First-principles data

- AcRh2Sn2 (P4/nmm): r²SCAN computed band-gap energy 0.00 eV
- Mg8V5O16 (Cm, No. 8): r²SCAN+U with independent particles and r²SCAN+U's gap, where absorption reaches 1 per μm (remark: by direct transitions alone, 0.07 eV above the indirect gap) optical absorption edge taken at α = 1 μm⁻¹ 0.47 eV
- YCu4Zn2 (I4/mmm), (211) surface: r²SCAN surface formation energy 1.45 J/m²
- LiNbO3-type manganese metatitanate, (01-15) face: r²SCAN+U surface formation energy 1.26 J/m²
- K3AlF6 (Fm-3m): r²SCAN+rVV10 net spin moment 0.00 Bohr magnetons per atom
- Ga4GeSb2Te (I-42m, No. 121): perturbation theory (r²SCAN) high-frequency dielectric constant used as input to AMSET 14.5
- TaW (Cmmm, No. 65): r²SCAN+rVV10 ρ 18.20 g/cm³, decomposition energy (negative if stable) 45 meV atom⁻¹, cohesion energy 8.43 eV atom⁻¹, total DOS at the Fermi energy 0.75 per eV per atom
- ordered MgTe0.8S0.2 (I-4m2, No. 119), gap: G0W0, wavelength: 589, thickness: 500: r²SCAN with independent particles and G0W0's gap, at 589 nm refractive index at 589 nm (for photon energies below the direct gap) 2.20, birefringence at 589 nm (if below the direct band gap) 0.024
- Er2NiGe (P21/m, No. 11): r²SCAN incompressibility 90 GPa
- rock-salt LaO (Fm-3m): isotropic Eliashberg theory in PBEsol superconducting transition temperature from isotropic Eliashberg theory 2.7 K
- LiNi4Zn8 (I4/mmm, No. 139): r²SCAN r2SCAN full-QHA average linear CTE at 300 K 15.5 ppm/K, absolute ratio of negative- to positive-Grüneisen mode contributions to thermal expansion at 300 K, calculated with r²SCAN 1 %
- Fe5B2 (C2/c, No. 15), (30-1) face: r²SCAN surface formation energy 2.70 J/m²
- AgSn4Se5 (I4/m): r²SCAN+rVV10 atomic volume 25.1 Å3/atom
- stannite-type CuZn2InS4: r²SCAN's bands fitted to HSE06's (with spin-orbit coupling) band gap used in the calculation (HSE06 with spin-orbit coupling) 2.04 eV
- Ba4In2Te2Se5 (Imm2, No. 44), temperature: 600, bands: hse06, carriers: electrons, doping: 19: r²SCAN's bands fitted to HSE06's (with spin-orbit coupling) band gap used in the calculation (HSE06 with spin-orbit coupling) 1.98 eV
- MgSiAsP (I212121, No. 24): strained cells' stresses (r²SCAN) longitudinal modulus C_L as entered in AMSET 118 GPa
- Ba4Mg (I4/mmm, No. 139): PBEsol atomic volume 51.0 Å3/atom
- Ti3InC4 (Pm-3m, No. 221): r²SCAN incompressibility 227 GPa
- Ca2CdAs2 (Cmc21, No. 36), temperature: 300: HSE06+D3 highest principal lattice thermal conductivity at 300 K from the Peierls–Boltzmann equation with the HSE06 hybrid functional 2.29 W/(m·K), direction-averaged LTC in the isotopically pure limit at 300 K (phonon BTE at the HSE06 level) 1.68 W/(m·K), proportion of heat-carrying phonon scattering due to 4-phonon interactions at 300 K (Peierls-Boltzmann equation, HSE06 hybrid functional) 14.0 %, phonon mean free path at which the normalized cumulative κ_L reaches 0.5 (BTE with HSE06, T = 300 K) 29.6 nm, BTE-calculated a-axis lattice thermal conductivity κ_L at T = 300 K at the HSE06 level 2.29 W/(m·K), lattice contribution to the thermal conductivity along b at 300 K (Boltzmann transport, HSE06 hybrid functional) 1.36 W/(m·K)
- tetragonal lithium metaborate, temperature: 300, mass of: Li, mass: 23.0: Boltzmann equation in r²SCAN, with Li's mass set to 23 share of κ_lat due to interband phonon tunnelling at 300 K (r2SCAN, Boltzmann equation, mass substitution on one element) 2.61 %, relative weight of four-phonon processes in the scattering of heat-conducting phonons at 300 K after changing the mass of one atomic species (r2SCAN Boltzmann transport) 4.7 %, phonon mean free path at 50% cumulative lattice thermal conductivity at 300 K (BTE, r2SCAN, one element's mass changed) 73.5 nm, κ_L along a at 300 K (BTE, r2SCAN, one element's mass modified) 17.80 W/(m·K), b-axis lattice thermal conductivity at 300 K (BTE, r2SCAN) with the atomic mass of one element changed 17.80 W/(m·K), lattice thermal conductivity along the c axis at 300 K (BTE, r2SCAN, one element's mass modified) 22.22 W/(m·K)
- Sc2SiS (I41/amd, No. 141): r²SCAN+rVV10 ρ 3.28 g/cm³, decomposition energy (negative if stable) 68 meV atom⁻¹, cohesion energy 5.54 eV atom⁻¹, total DOS at the Fermi energy 0.18 per eV per atom
- Mn3Nb6O11 (P-3m1, No. 164): r²SCAN+U wavenumber of the softest optical phonon 129 cm-1
- Cu3Sc3Te8 (R-3m, No. 166): r²SCAN ρ 5.76 g/cm³, decomposition energy (negative if stable) 90 meV atom⁻¹, cohesion energy 3.72 eV atom⁻¹, total DOS at the Fermi energy 0.50 per eV per atom
- YGa6 (P4/nbm): r²SCAN ρ 6.38 g/cm³, decomposition energy (negative if stable) -8 meV atom⁻¹, cohesion energy 3.37 eV atom⁻¹, total DOS at the Fermi energy 0.14 per eV per atom
- Sc4GeTe3 (Cmmm, No. 65): r²SCAN atomic volume 24.5 Å3/atom
- Na3Y3(BO3)4 (P63mc, No. 186), (21-30) face: r²SCAN+rVV10 (remark: perhaps lowered by a distortion) surface formation energy 1.14 J/m²
- BiOF (bismuthyl fluoride) (Pbcm, No. 57): r²SCAN atomic volume 14.7 Å3/atom [experiment: BiOF (P4/nmm): volume 14.57 Å³/atom (diffraction)]
- 1T-zirconium disulphide: a thermal average over PBEsol's bands (fitted to HSE06's) conduction-band conductivity mass m*_σ based on HSE06 band energies 0.726 m_0
- KSbSe2 (P-1), (011) surface: r²SCAN+rVV10 surface formation energy 0.27 J/m²
- Ba5NbN5 (Pbcm, No. 57): AMSET (on r²SCAN's bands) photodiode electron mobility μ_n 31.2 cm2/V·s, photodiode hole mobility μ_h 1.6 cm2/V·s
- rhombohedral Cu9S5: r²SCAN formation enthalpy -0.17 eV atom⁻¹
- LaIrSn (P-62m), (21-30) surface: r²SCAN surface formation energy 1.18 J/m²